In2PSb [P3m1, #156] by DFT (r2SCAN) → cell volume per atom 30 Å3/atom
cesium lanthanum titanium selenide CsLaTi2Se6 [P-6m2, #187] by SevenNet-l3i5 (machine-learned potential) → enthalpy of formation -1.3 eV per atom
CdSiN2 [R3m, #160], under biaxial strain of +1% in the (0001) plane by DFT-LDA → computed E_g 0.0 eV
Al5AsSb4 [Imm2] by DFT (PBE) → harmonic mean of the directional hole effective masses 0.313 mₑ
barium zirconium tin oxide Ba2ZrSnO6 [P4/mmm, #123] by DFT (PBE) → enthalpy of formation -2.7 eV per atom
Ti2PtPdSi4 [Pm], at 10 GPa by DFT (PBEsol) → electronic DOS in a window of about ±0.2 eV centered on the Fermi energy 0.404 states/eV per atom
B2NP [P-6m2], at 2 GPa by PBE+D3 → average electron effective mass 0.09 mₑ
Ge3Si3N8 [C2, #5], sheared by +1.5% between the [010] and [001] axes by DFT-LDA → average electron effective mass 0.44 mₑ
Sr2ZrSnO6 [I4/m] by optB88-vdW → enthalpy of formation -3.1 eV per atom
ScVPSb [P63mc, #186], sheared by +2.25% between the [0001] and [11-20] axes by DFT (PBE) → ⟨d_NN⟩ 2.505 Å, min. V–1NN distance 2.371 Å, d_max from V to its first coordination shell 2.397 Å
HfZrN2 [P-6m2], +0.8% biaxial strain in the (0001) plane by DFT (PBE) → out-of-plane strain normal to (0001) -0.342 %
4H-SiC [P63mc, #186], starting from P63mc structure 2 by PET-MAD-S 1.6+D3(BJ) (machine-learned potential) → cell volume per atom 10 Å3/atom [experiment: SiC (51-layer polytype, R3m): volume = 10.34 Å³/atom (diffraction)]
barium yttrium tantalum fluoride Ba2YTaF12 [C222, #21] by GLLB-SC → computed lowest direct bandgap 8.300 eV
Ti4C3N [R-3m, #166], constrained to the Hf4C3N lattice by DFT (PBEsol) → ⟨d_NN⟩ 2.262 Å, mean Ti-site bond distance (CN = 6) 2.291 Å
Sn2Se3Te [P-3m1, #164] by DFT (r2SCAN) (remark: doubtful: it includes the strain energy of another functional's geometry) → enthalpy of formation -0.3 eV per atom
intermetallic RhAuPb4 [I422, #97] by DFT (PBE) → cell volume per atom 25 Å3/atom
TiMoGeSi3 [Amm2] by DFT (r2SCAN) → enthalpy of formation -0.3 eV per atom
Sn2GeSeTe2 [P-3m1, #164] by DFT (r2SCAN) → cell volume per atom 29 Å3/atom
tetragonal PbTiO3 [P4mm, #99], under uniaxial strain of -0.8% in the [110] direction by DFT (PBEsol) → harmonic mean of the directional hole effective masses 0.470 mₑ, strain-induced change in total energy 0.274 meV atom⁻¹, uniaxial stress (tension positive) -1.181 GPa
intermetallic Ti4Ir7Co [C2/m, #12] by DFT (PBE) → electronic DOS in a window of about ±0.4 eV centered on the Fermi energy 1.239 states/eV per atom
KMoSO [R3m] by WC → electronic DOS in a window of about ±0.2 eV centered on the Fermi energy 0.445 states/eV per atom, average Fermi velocity 4.377 10⁵ m/s
SnCl2, sheet, on the lattice of PbCl2 by DFT (PBE) → electron affinity 4.4 eV
tungsten selenide WSe3 [P4/nmm, #129] by LAK (remark: doubtful) → electronic DOS in a window of about ±0.2 eV centered on the Fermi energy 0.288 states/eV per atom
GeZrSi2O8 [I-4m2, #119] by SevenNet-0 (machine-learned potential) → cell volume per atom 11 Å3/atom